Simulation summary

Experimentally, unstrained Sn (Fd-3m) has a volume of 34.19 Å³/atom (diffraction).
Task: estimate the MACE-MPA-0 (machine-learned potential) result for alpha-Sn (#227) (+2.4% equibiaxial strain in (001)).
Answer: mean atomic volume 36.4 Å³/atom

Q: What does r2SCAN+D3(BJ)-ATM give for FrRbK₂OI₂ (#107)?
A: The enthalpy of formation is -1.63 eV per atom.

Measurements on Te (P3121) at ambient pressure find a volume of 33.99 Å³/atom (diffraction).
Task: estimate the PBEsol result for Te (#148) (under 1.5 GPa).
Answer: mean atomic volume 31.1 Å³/atom

Q: What does PBEsol give for CaPtH4 (Immm)?
A: The compression modulus is 50 GPa.

Task: estimate the PBEsol result for Mg₂CdO₃ (#63) (in the unit cell of Mg₂ZnO₃).
Answer: calculated direct gap Eg,dir 3.405 eV

Q: What does HSE06 give for Ga₂Sc₂AlN₅ (#160) (under 9 GPa)?
A: The calculated direct gap Eg,dir is 2.545 eV.

Q: What does HSE06 give for LuTiGa (#129)?
A: The calculated E_gap is 0.00 eV.

Q: What does PBEsol give for wurtzite CdSe (P63mc) (+1.6% biaxial strain in the (11-20) plane, other dimensions held)?
A: The E(ε) − E(0) is 4.311 meV atom⁻¹ and the half-trace of the in-plane stress tensor (compression negative) is 1.734 GPa.

Q: What does HSE06 give for LaAuO₃ (#40)?
A: The lowest ω_opt(Γ) (< 0 if imaginary) is 96.85 cm⁻¹.

Q: What does r²SCAN give for CaCdH₂O₂F₂ (#6) (remark: without LO-TO splitting)?
A: The top zone-centre optical mode is 3607 cm⁻¹.

Q: What does r²SCAN give for Ir₃Cu (#166)?
A: The mean atomic volume is 13.7 Å³/atom.

Task: estimate the PET-OMAD-S (machine-learned potential) result for GaAl₂N₃ (#71).
Answer: mean atomic volume 8.7 Å³/atom

Task: estimate the LDA result for Be₃CdZn₂Te₆ (#156).
Answer: conduction-band effective mass 0.13 m_0

Q: What does HSE06 give for chalcopyrite MgSnP₂ ([110] axis strained uniaxially by +2.4%)?
A: The calculated direct gap Eg,dir is 2.004 eV.

Task: estimate the HSE06 result for MgHgBeS3 (Imm2) (-3% biaxial strain in the (001) plane).
Answer: mean atomic volume 19.9 Å³/atom

Q: What does HSE06 give for LaHgHfSb3 (P21/m)?
A: The calculated E_gap is 0.00 eV.

Q: What does rVV10+SOC give for NiGa₂O₄ (#164)?
A: The total magnetic moment per atom is 0.28 μB/atom.

Task: estimate the PET-MAD-S 1.6 (machine-learned potential) result for CsLiHgS₂ (#119).
Answer: compression modulus 26 GPa

Q: What does PBEsol give for Hf₃ZrC₂S₂ (#156)?
A: The electron-phonon resistivity at 300 K is 12.6 μΩ-cm.

Q: What does HSE06 give for LaPdNiP₂ (#119) (remark: without LO-TO splitting)?
A: The top zone-centre optical mode is 360 cm⁻¹.

Task: estimate the rev-vdW-DF2 result for BaMg₂O₃ (#71).
Answer: calculated direct gap Eg,dir 3.410 eV

Q: What does r²SCAN give for YTlGeCl6 (P312) (on the lattice of YTlGeBr6)?
A: The mean nearest-neighbor separation is 2.773 Å and the ⟨d⟩ from the Cl site to its 2 NNs is 2.710 Å.

In experiments on TiO2 (rutile, P42/mnm), the highest zone-centre phonon is 826 cm⁻¹ (Raman-active B2g mode).
Q: What does r²SCAN give for ramsdellite TiO₂ (#62) (remark: without LO-TO splitting)?
A: The top zone-centre optical mode is 864 cm⁻¹.

Q: What does HSE06 give for Ge₅Si₂C (#35) (under 16 GPa)?
A: The lowest ω_opt(Γ) (< 0 if imaginary) is 72.55 cm⁻¹.